DFT results

Q: What does PBEsol give for a (10-10) film of BP (about 8 Å thick)?
A: The ionization energy is 5.11 eV.

Q: What does PBEsol give for MnCoGe₂ (#12)?
A: The volume is 13.0 Å³/atom.

Task: estimate the PBE result for a neutral Ni vacancy in CoNiSi4 (Pmmn) (24-atom cell).
Answer: density of states within about 0.4 eV of the Fermi level 0.257 states/eV per atom

Task: estimate the r2SCAN result for InAl₂BSb₄(11-20) (#160) (film 8.4 angstroms in thickness) (remark: doubtful: it includes the strain energy of another functional's geometry).
Answer: surface energy 0.39 J/m2

Q: What does PBE give for the neutral Zn vacancy (site 1 of 4) in ordered Cd₀.₂Zn₀.₈S₀.₈Se₀.₂ (#8) (30 atoms per supercell, pure elements as reference)?
A: The formation energy is 3.34 eV.

Q: What does PBEsol give for a Sn dopant on a Sb site (next to 3 B and 1 Ga) in GaBSb₂ (#160) (substitution level 1/14)?
A: The density of states within about 0.4 eV of the Fermi level is 0.107 states/eV per atom.

Q: What does PBEsol give for N substituting for C (next to 2 Mo and 4 Ti) in TiMoC (I-4m2) (10% N)?
A: The density of states within about 0.4 eV of the Fermi level is 0.631 states/eV per atom.

Q: What does optB88-vdW give for In substituting for Si (10-fold site) in TiTaGe2Si2 (C2) (8.33% In)?
A: The density of states within about 0.4 eV of the Fermi level is 0.322 states/eV per atom.

Task: estimate the PBEsol result for a neutral Hf vacancy in Ti2HfCN2 (Imm2) (30-atom cell).
Answer: mean outward shift of the defect site's first shell of neighbours 0.048 Å and largest shift of a host atom 0.135 Å

Task: estimate the MACE-MPA-0 (machine-learned potential) result for SnSiO4 (C2).
Answer: shear modulus (Hill average) 15.85 GPa, Young's modulus (Hill average) 38.10 GPa, Poisson's ratio (Hill average) 0.202, longitudinal speed of sound in a polycrystal 3.775 km/s, transverse speed of sound in a polycrystal 2.308 km/s and elastic Debye temperature 281.4 K

Task: estimate the PET-MAD-S 1.6 (machine-learned potential) result for dhcp Pd.
Answer: volume 14.9 Å³/atom
In experiments on Pd (Fm-3m), the volume is 14.71 Å³/atom (diffraction).

Task: estimate the PBEsol result for a Hg dopant on an Al site in 2H-AgAlO₂ (+1% equibiaxial strain parallel to (0001), Hg doping level 12.5%).
Answer: lattice constant a 2.911 Å, lattice constant c 12.29 Å, mean distance from the doped site to its 6 nearest neighbours 2.167 Å and change in volume per atom 1.214 %

Q: What does SevenNet-0 (machine-learned potential) give for HfNbC₂(110) (#123) (film 6.8 angstroms in thickness)?
A: The surface energy is 1.75 J/m2.

Q: What does PBEsol give for Cu substituting for Pd in PdZnP4 (Pc) (1 in 4)?
A: The lattice constant a is 5.940 Å, the lattice constant b is 4.853 Å, the lattice constant c is 7.521 Å, the mean distance from the doped site to its 6 nearest neighbours is 2.518 Å and the change in volume per atom is -0.296 %.

Q: What does r2SCAN+SOC give for substitutional Cd in fcc La (#225) (substitution level 1/27) (remark: doubtful: it includes the strain energy of another functional's geometry)?
A: The substitution energy is -0.65 eV.

Q: What does r2SCAN give for Na₂CuO₂(010) (#71) (film 4.5 angstroms in thickness)?
A: The density of states within about 0.2 eV of the Fermi level is 0.188 states/eV per atom, the spin polarisation near the Fermi level is 92.21 % and the largest spin moment on one atom is 0.489 μB.

Task: estimate the HSE03 result for neutral antisite Sb on the As sublattice in ordered InP₀.₂₅As₀.₂₅Sb₀.₅ (#156) (biaxial ε_∥ = -0.75%, (0001) plane in the ordered lattice's basis, cell size 32 atoms).
Answer: calculated gap between filled and empty levels 0.000 eV

Q: What does LDA give for a Cd dopant on an Ag site (next to 4 Au and 4 Pd) in PdAu₂Ag₂Sb (#115) (12.5% Cd substitution)?
A: The lattice constant a is 4.098 Å, the lattice constant c is 7.159 Å, the mean distance from the doped site to its 8 nearest neighbours is 2.802 Å and the change in volume per atom is 0.501 %.

Task: estimate the PBE result for LiAu3 (Pm-3m) (remark: doubtful).
Answer: density of states within about 0.2 eV of the Fermi level 0.250 states/eV per atom

Q: What does r2SCAN give for a sheet of PbZnO₂ (#99) (1 monolayer) (remark: doubtful)?
A: The ionization energy is 4.23 eV.

Task: estimate the PBE+rVV10L result for a sheet of Ti₃SnS₈ (#164) (1 monolayer) (remark: doubtful).
Answer: density of states within about 0.2 eV of the Fermi level 0.077 states/eV per atom

Q: What does revPBE+D3(BJ) give for B1 InN?
A: The volume is 12.7 Å³/atom.
Experimentally, InN (P63mc) has a volume of 15.39 Å³/atom (diffraction).

Q: What does PBE give for Cu substituting for Zn (4-fold site) in Zn2TiO4 (P4122) (1 in 8)?
A: The lattice constant a is 6.079 Å, the lattice constant c is 8.476 Å, the mean distance from the doped site to its 4 nearest neighbours is 2.002 Å and the change in volume per atom is -0.201 %.

Q: What does PBEsol give for WRuO₄ (#65)?
A: The volume is 10.7 Å³/atom.